First-principles data

We ran QSGW with the vertex on 3R-GaSe and found that its minimum vertical gap E<sub>g</sub>,dir at the vertex-corrected QSGW level is 2.21 eV and its vertex-corrected QSGW band gap is 2.21 eV. Experimentally, it has a band gap of 2.0 eV.